Calculated properties

orthorhombic RuOF₃ in Immm by r2SCAN -> enthalpy of formation -1.66 eV atom⁻¹
rhombohedral lanthanum nickel manganite in R3̄ by r2SCAN+rVV10 -> maximum on-site magnetic moment 2.62 μ_B, μ_0M_s 0.51 T, energy of the lowest non-ferromagnetic order relative to the ferromagnetic state 28 meV per magnetic atom; vs expt.: La2NiMnO6 (cation-ordered double perovskite, P21/c): saturation moment per atom = 0.45 μB (powder, 5 K, magnetometry); La2NiMnO6 (double perovskite): ordered moment = 3 μB (ceramic, for Mn, neutron diffraction)
rhombohedral BiSb₃Te₆ in R3m by r2SCAN+rVV10 -> V/N 33.4 A^3/atom
Mn3Fe3Ta2O12 in P1 by r2SCAN -> V/N 11.0 A^3/atom
tetragonal Mg₂VO₄ in I4₁/amd by r2SCAN+U (remark: the magnetic order is undecided) -> maximum on-site magnetic moment 0.76 μ_B, μ_0M_s 0.16 T, energy of the lowest non-ferromagnetic order relative to the ferromagnetic state 0.0 meV per magnetic atom
SiO2 in P-4m2 by PBE -> enthalpy of formation -2.76 eV atom⁻¹; vs expt.: SiO2 (α-quartz, P3121): formation enthalpy = -911 kJ/mol (298 K)
orthorhombic MgRhPb in Pnma by r2SCAN -> bulk elastic modulus 91 GPa
LuOCl in P4/nmm by r2SCAN -> D_calc 7.67 g cm⁻³, E_compound − E_competing phases 70 meV per atom, crystal binding energy relative to isolated atoms 6.14 eV atom⁻¹
Ba2CoRuO6 in P63mc by r2SCAN+U -> enthalpy of formation -2.11 eV atom⁻¹
AgTaCl6 in R-3 by r2SCAN+rVV10 -> net magnetic moment μ 0.00 Bohr magnetons per atom
rhombohedral NFO in R3m by r2SCAN+U -> V/N 10.6 A^3/atom
hexagonal Ba₂CrRuO₆ in P6̄m2 by r2SCAN+U -> net magnetic moment μ 0.00 Bohr magnetons per atom
vacancy-ordered double perovskite cesium hexaiodoplatinate by HSEsol -> net magnetic moment μ 0.00 Bohr magnetons per atom
orthorhombic europium(II) carbonate in Pmmn by r2SCAN+rVV10 -> net magnetic moment μ 1.40 Bohr magnetons per atom
tetragonal ZrCuSiP in P4/nmm, compare: mixture by RPBE against the same mixture -> RPBE energy relative to the mixture of competing phases 10 meV per atom
tetragonal Hg₂GeTe₄ in I4̄ by r2SCAN+rVV10 -> D_calc 7.17 g cm⁻³, E_compound − E_competing phases -17 meV per atom, crystal binding energy relative to isolated atoms 2.35 eV atom⁻¹